Simulation summary

tetragonal LaC2 in I4/mmm / PBE / atomic volume 17.1 A^3/atom [experiment: volume = 16.95 Å³/atom (diffraction)]